LAK predicts that MAX-phase Ti2GeC has an elastic stiffness coefficient c33 of 312 GPa, an elastic stiffness coefficient c44 of 128 GPa and an elastic stiffness coefficient c66 of 111 GPa.
B3LYP predicts that Gd(NO3)(OH)2 [P21] has a ΔEf of -1.53 eV per atom.
r2SCAN meta-GGA gives rhombohedral BiFeO3 [R3c] a binding energy per atom relative to free atoms of 4.55 eV per atom.
HSE06+D3 predicts that B1 CrN (remark: in its own antiferromagnetic order) has a net spin moment of 0.00 Bohr magnetons per atom.
RPBE gives rock salt CaTe [Fm-3m] a ΔEf of -1.62 eV per atom. As measured, it has a formation enthalpy of -272.1 kJ/mol.
revTPSS predicts that LaCuOSe [P4/nmm] has an atomic volume of 17.7 Å3/atom. In the lab, LaCuOSe (P4/nmm) shows a volume of 18.19 Å³/atom (diffraction).
an optimally tuned hybrid with spin-orbit coupling gives ZrSiO4 [I41/amd] (r²SCAN-relaxed geometry) a calculated VBM–CBM gap of 7.58 eV. In the lab, ZrSiO4 (I41/amd) shows a band gap of 6.5 eV (body-centred tetragonal, approximate experimental value).
revPBE predicts that InTe [Fm-3m] (remark: without LO-TO splitting) has an ω_max(Γ) of 71 cm⁻¹.